Formula; Symmetry; observed; Functional; Result
SrCa2MgO4; Cmmm, #65; -; DFT-PBEsol; "direction-averaged optical dielectric constant 3.848; n_avg (long-wavelength limit, mean over directions) 1.962"
ordered HfSiTe0.5Se0.5; P4mm, #99; -; DFT-PBEsol; average volume per atom 19.3 Å³/atom
zinc gallium selenide; P-42m, #111; ZnGa2Se4 (defective stannite, I-42m): band gap 2.44 eV (single crystal, 0 K, temperature-dependent optical absorption); PBEsol+SOC; calculated minimum direct band gap 1.089 eV
TiTa2Si2C5; P3m1; -; DFT-HSE06; calculated bandgap energy 0.00 eV